First-principles data

PET-MAD-S 1.6 (machine-learned potential) run on CdIn2Se4 [Fmm2] finished: average volume per atom = 29.1 Å³/atom
DFT (PBE) run on double perovskite Cs2AgInF6 [Fm-3m] finished: average volume per atom = 19.7 Å³/atom
DFT (PBE) run on Sc5BN6 [P3m1] finished: average volume per atom = 13.3 Å³/atom
DFT (PBEsol) run on Hf3Ni2Si3 [Cmcm], -1% isotropic strain within the (001) plane finished: average volume per atom = 14.7 Å³/atom; vs experimental value: unstrained Hf3Ni2Si3 (Cmcm): volume = 15.35 Å³/atom (diffraction)
DFT-LDA run on TeSe3 [P4/mmm], -0.8% uniaxial deformation along [001] finished: average volume per atom = 23.4 Å³/atom
PET-MAD-S 1.6 (machine-learned potential) run on Al5P3As2 [R3m], +3% isotropic strain within the (0001) plane finished: average volume per atom = 22.5 Å³/atom
PBE+D3(BJ) run on WMoS4 [P-6m2], pressure: 1 GPa finished: average volume per atom = 17.0 Å³/atom
rev-vdW-DF2 run on CdSnO2 [P4mm] finished: average volume per atom = 17.4 Å³/atom
PET-OMAD-S (machine-learned potential) run on Si5GeP8 [Pm] finished: average volume per atom = 19.8 Å³/atom
r2SCAN meta-GGA run on Ba2H3NO6 [P-62m] finished: average volume per atom = 13.2 Å³/atom; vs experimental value: volume = 13.09 Å³/atom (150 K, diffraction)
DFT-LDA run on GaAlSb2 [P3m1] finished: average volume per atom = 28.4 Å³/atom
DFT-LDA run on WReS2Se2 [P-6m2] finished: average volume per atom = 18.3 Å³/atom
PET-MAD-S 1.6 (machine-learned potential) run on LiRhIn2 [Fm-3m] finished: average volume per atom = 16.8 Å³/atom
MACE-MPA-0 (machine-learned potential) run on Ni5Au2 [C2/m], -3% isotropic strain within the (001) plane finished: average volume per atom = 12.6 Å³/atom
PET-OMAD-S+D3(BJ) (machine-learned potential) run on AlBN2 [P-4m2], -2% biaxial strain in the (100) plane finished: average volume per atom = 7.7 Å³/atom
Stillinger-Weber (force field) run on Zn2SSe [P3m1], +3% uniaxial deformation along [11-20] finished: average volume per atom = 21.7 Å³/atom
DFT (PBE) run on PtPd3GeSi3 [Pm] finished: average volume per atom = 15.6 Å³/atom
CHGNet 0.3.0 (machine-learned potential) run on Mg3CdO4 [Pm-3m] finished: average volume per atom = 11.0 Å³/atom
PBEsol+D3 run on 2H-carborundum, -1.2% uniaxial deformation along [1-100] finished: average volume per atom = 10.3 Å³/atom; vs experimental value: unstrained SiC (P63mc): volume = 10.34 Å³/atom (diffraction)
PBEsol+D3(BJ) run on chalcopyrite CuGaSe2 [I-42d], +0.5% uniaxial strain along [001] finished: average volume per atom = 21.5 Å³/atom; vs experimental value: unstrained CuGaSe2 (I-42d): volume = 21.76 Å³/atom (293 K, diffraction)
DFT (PBEsol) run on BiGaS3 [R3c] finished: average volume per atom = 21.9 Å³/atom
DFT (PBE) run on CsInCl2 [Cmcm] finished: average volume per atom = 37.9 Å³/atom
r2SCAN meta-GGA run on Cd5SeTe4 [Imm2] finished: average volume per atom = 33.9 Å³/atom
revPBE run on niobium mononitride (NbN) [Fm-3m] finished: average volume per atom = 10.9 Å³/atom; vs experimental value: volume = 10.57 Å³/atom (diffraction)
RPBE run on Nb2AsP [Imm2], +2% isotropic strain within the (001) plane finished: average volume per atom = 17.6 Å³/atom
DFT (PBE) run on NiSn3Sb [P4_2/mnm] finished: average volume per atom = 23.6 Å³/atom
DFT (PBEsol) run on RuWO5 [Amm2] finished: average volume per atom = 12.8 Å³/atom
PET-OMAD-S (machine-learned potential) run on gallium orthovanadate (GaVO4) [Cmmm] finished: average volume per atom = 9.8 Å³/atom
DFT (PBE) run on simple cubic elemental tin finished: average volume per atom = 29.5 Å³/atom; vs experimental value: Sn (I41/amd): volume = 27.06 Å³/atom (298 K, diffraction)
SevenNet-0 (machine-learned potential) run on CaZnO2 [P3m1] finished: average volume per atom = 15.2 Å³/atom
PET-OMAD-S (machine-learned potential) run on wurtzite MgSe [P63mc] finished: average volume per atom = 26.1 Å³/atom
DFT (PBEsol) run on Mn3Sn [P6_3/mmc], +1% isotropic strain within the (0001) plane finished: average volume per atom = 13.4 Å³/atom